Calculated properties

PBEsol run on Hf2N2S [P-3m1], at 9 GPa finished: lowest zone-centre optic mode frequency (negative when imaginary) = 125.6 cm-1, c-axis lattice thermal conductivity at 300 K = 14.29 W/m·K
PBEsol run on rhombohedral ScAlN2 [R-3m] finished: average volume per atom = 9.8 Å³/atom
PET-OMat-S (machine-learned potential) run on VFeBi [F-43m] finished: bulk modulus = 144 GPa
TASK run on beta-lithium nitride finished: calculated minimum direct band gap = 3.539 eV
GW (G0W0@PBE) run on zinc-blende BeS [F-43m], at 3 GPa finished: calculated minimum direct band gap = 7.264 eV
PBE0@PBE run on orthorhombic Sr2Ge (distrontium germanide) [Pnma] finished: calculated energy gap = 1.40 eV
Stillinger-Weber (force field) run on zincblende zinc selenide [F-43m], (001) plane strained biaxially by +2% finished: average volume per atom = 23.2 Å³/atom; vs experiment: unstrained ZnSe (F-43m): volume = 22.55 Å³/atom (diffraction)
TPSS run on zincblende aluminum phosphide, (001) plane strained biaxially by -1.5% finished: electron effective mass = 0.32 m0
PBE run on hexagonal VN (vanadium nitride) [P-6m2], in the unit cell of TaN (remark: doubtful) finished: density of states within about 0.2 eV of the Fermi energy = 0.197 states/eV per atom
HSE06@PBE run on rocksalt strontium sulfide [Fm-3m], pressure: 4 GPa finished: calculated energy gap = 3.33 eV; vs experiment: SrS (Fm-3m) at ambient pressure: band gap = 4.1 eV
r²SCAN run on β-cristobalite silica [I-42d], (110) plane strained biaxially by -4.5% finished: strain energy = 18.70 meV per atom, mean biaxial stress (tension positive) = -4.237 GPa
LDA run on orthorhombic AgAuS [Cmcm] (remark: doubtful: it relaxed to a cell whose proportions differ from the given one's by over 8%) finished: E_f = 0.06 eV/atom
PBEsol run on rutile-type osmium dioxide, (001) plane strained biaxially by +2% finished: lattice strain Δd/d0 of the (001) planes = -1.417 %
r²SCAN run on cristobalite-like boron phosphate, (100) plane strained biaxially by +2% finished: average volume per atom = 10.9 Å³/atom; vs experiment: unstrained BPO4 (I-4): volume = 10.38 Å³/atom (diffraction)
B3LYP run on tetragonal MgZn2O3 [I-4m2], uniaxially strained by +4.5% along [001], zero transverse strain finished: calculated energy gap = 3.41 eV; vs experiment: MgZn2O3 (alloy, P63mc): band gap = 3.99 eV (film, optical transmission)
PBEsol run on tetragonal GaAl2PN4 [I-42m], in the unit cell of GaAl2BN4 finished: mean nearest-neighbour distance = 1.741 Å, average P-site bond length (4 nearest neighbors) = 1.649 Å
PBEsol run on tetragonal Ti2TaAl5 [P4/mmm] finished: calculated energy gap = 0.00 eV
optB88-vdW run on cubic WNi [Pm-3m] finished: density of states within about 0.2 eV of the Fermi energy = 1.301 states/eV per atom, mean Fermi speed = 3.306 10⁵ m/s, isotropically averaged Drude plasma energy = 6.366 eV, direction-averaged ρλ = 5.464 10⁻¹⁶ Ω m²
PBE run on trigonal VNbCN [P3m1], in the unit cell of HfNbCN finished: density of states within about 0.2 eV of the Fermi energy = 0.694 states/eV per atom, mean Fermi speed = 2.879 10⁵ m/s
LDA run on cubic K2NaScF6 [Fm-3m], in the unit cell of K2NaAlF6 finished: calculated energy gap = 7.33 eV
r²SCAN run on MoAl5 [P6322] (remark: doubtful: it includes the strain energy of another functional's geometry) finished: E_f = -0.27 eV/atom
mBJ run on zincblende gallium arsenide [F-43m] finished: calculated energy gap = 1.45 eV; vs experiment: band gap = 1.4 eV (300 K)
PBEsol run on rhombohedral GaBO3 (gallium borate) [R-3c], in the unit cell of InBO3 finished: mean nearest-neighbour distance = 1.562 Å, average Ga-site bond length (6 nearest neighbors) = 2.157 Å
AM05 run on B2 CoGa [Pm-3m] finished: average volume per atom = 11.4 Å³/atom; vs experiment: volume = 11.92 Å³/atom (diffraction)
PBEsol run on tetragonal W2Al3 [I4/mmm] (remark: without LO-TO splitting) finished: highest optical phonon frequency at Γ = 356 cm-1
PBEsol run on rhombohedral NbTiN2 [R3m] (remark: without LO-TO splitting) finished: highest optical phonon frequency at Γ = 573 cm-1
PBEsol run on tetragonal SnS (tin monosulfide) [P42/mmc] finished: average volume per atom = 25.5 Å³/atom; vs experiment: SnS (Pnma): volume = 24.19 Å³/atom (diffraction)
PBEsol run on trigonal AgAlS2 (silver aluminium sulfide) [P3m1], +1.5% uniaxial strain parallel to [0001] finished: elastic constant C33 = 189.2 GPa, elastic constant C44 = 25.11 GPa, strain energy = 1.968 meV per atom, uniaxial tensile stress (negative in compression) = 2.397 GPa, νH = 0.308, aggregate compressional wave velocity VP = 5.394 km s⁻¹
HSE06@PBE run on rhombohedral GaAlN2 [R3m], pressure: 3 GPa finished: calculated energy gap = 4.16 eV
PBEsol run on CaZn2P2 [P-3m1], -3% uniaxial strain along [0001] finished: average volume per atom = 18.2 Å³/atom; vs experiment: unstrained CaZn2P2 (P-3m1): volume = 19.31 Å³/atom (diffraction)
PET-OMat-S (machine-learned potential) run on trigonal HfTi2CN2 [P-3m1] finished: average volume per atom = 10.6 Å³/atom
optB86b-vdW run on Os [P63/mmc], +1.6% biaxial strain in the (0001) plane finished: average volume per atom = 14.5 Å³/atom; vs experiment: unstrained Os (P63/mmc): volume = 13.98 Å³/atom (diffraction)